1. O4TiV in I41md, +2.25% (001) biaxial strain, out-of-plane dimension fixed: PBEsol mean nearest-neighbor separation 1.851 Å, shortest O nearest-neighbour distance 1.841 Å, longest O–X distance (X = first-shell neighbor) 2.095 Å
2. CoFe3MnPd3 in Pmm2: PBEsol magnetic moment 1.89 μB per atom
3. B2CoPd in P21/m: PBE volume 9.3 Å^3/atom
4. BiSb5Te9, 2D slab, +0.5% uniaxial strain along the shortest lattice vector: WC E_vac − E_CBM 4.32 eV
5. HgMn4O8 in C2/m, lattice parameters set to Mn4ZnO8 values: revPBE magnetic moment 0.12 μB per atom
6. Co2GaPd5Zn2 in C2/m: PBE cell parameter a 13.49 Å, b-axis lattice constant 4.064 Å, unit-cell parameter c 5.293 Å, interaxial angle β in the conventional cell 101.7 degrees
7. Sr2HfTiO6 in P4/mmm: MACE-MPA-0 (machine-learned potential) volume 13.2 Å^3/atom
8. ordered InP0.5As0.5 in Pmn21: PET-OMAD-S (machine-learned potential) volume 26.8 Å^3/atom
9. AgZr3 in Pm-3m, -1.5% biaxial strain parallel to (001): r²SCAN volume 21.0 Å^3/atom [observed: unstrained AgZr3 (P4/mmm): volume 20.78 Å³/atom (diffraction)]
10. Ru4Ge3Si in R3, +2% biaxial strain in the (11-20) plane, other dimensions held: HSE06 (remark: doubtful: the step to a band edge, which was taken from another method's bands, may not hold here) calculated minimum direct energy gap 0.698 eV
11. 4H-SiC in P63mc, started as P63mc (form 1): PBEsol calculated minimum direct energy gap 3.234 eV [observed: SiC (cubic, F-43m): smallest direct gap 6.0 eV (300 K)]
12. NbReS2Se2 in R3m, +3% biaxial strain in the (0001) plane: PBE+D3(BJ) (remark: doubtful: the average over energy may be far from the value at the Fermi level itself, and can even change the other way) DOS within ~0.2 eV of EF 0.656 states/eV per atom